{"compound": "GaMg7", "space_group": "#187", "method": "r2SCAN", "V/N [Å3/atom]": 21.3}
{"compound": "TaTiSe", "space_group": "#129", "method": "PBEsol", "V/N [Å3/atom]": 17.9}
{"compound": "Mg7SiN6", "space_group": "#72", "method": "r2SCAN", "V/N [Å3/atom]": 11.3}
{"compound": "Nb10Sr3Ba2O30", "space_group": "#1", "method": "r2SCAN", "V/N [Å3/atom]": 14.0}
{"compound": "Y6Ca2BaO12", "space_group": "#174", "method": "r2SCAN", "V/N [Å3/atom]": 14.5}
{"compound": "CuSc3Si2", "space_group": "#62", "method": "r²SCAN+rVV10", "V/N [Å3/atom]": 18.2}
{"compound": "beta-strontium aluminate", "space_group": "#173", "measured": "volume 13.96 Å³/atom (diffraction)", "method": "r2SCAN", "V/N [Å3/atom]": 13.7}
{"compound": "CuLiO", "space_group": "#139", "measured": "volume 11.50 Å³/atom (diffraction)", "method": "HSE06", "V/N [Å3/atom]": 11.4}